First-principles data

CaSn2Br6 (R-3m) was studied in r²SCAN (remark: doubtful: it includes the strain energy of another functional's geometry), where its enthalpy of formation equals -1.42 eV atom⁻¹. Within RPA@PBEsol, NiCo3 (Pm-3m) (remark: doubtful: it includes the strain energy of another functional's geometry) is found to have an enthalpy of formation of 0.00 eV atom⁻¹. Within r²SCAN, WP2 (C2/m) (+5.4% shear strain between [100] and [010]) is found to have an EPC constant λ of 0.375 and an average distance an electron travels between collisions at 300 K of 5.484 nm. NbW2Mo (F-43m) was studied in PBEsol (remark: without LO-TO splitting), where its ω_max(Γ) equals 249 1/cm. SrNb2Au2 (I4/mmm) was studied in vdW-DF3-opt2, where its electronic DOS in a window of about ±0.2 eV centered on the Fermi energy equals 1.046 states/eV per atom. ordered PbHg0.5Zn1.5O3 (P3m1) was studied in CAM-B3LYP, where its calculated E_gap equals 3.65 eV. W (Im-3m) (+1.5% uniaxial strain along [110]) was studied in spline MEAM (force field), where its V/N equals 16.3 Å^3/atom. Experiment gives unstrained W (Im-3m) a volume of 15.85 Å³/atom (298 K, diffraction). 3R-niobium disulphide ([11-20]–[1-100] shear strain: +2.25%) was studied in GFN1-xTB (tight binding), where its lowest zone-center optical phonon frequency (negative if imaginary) equals 153.0 1/cm.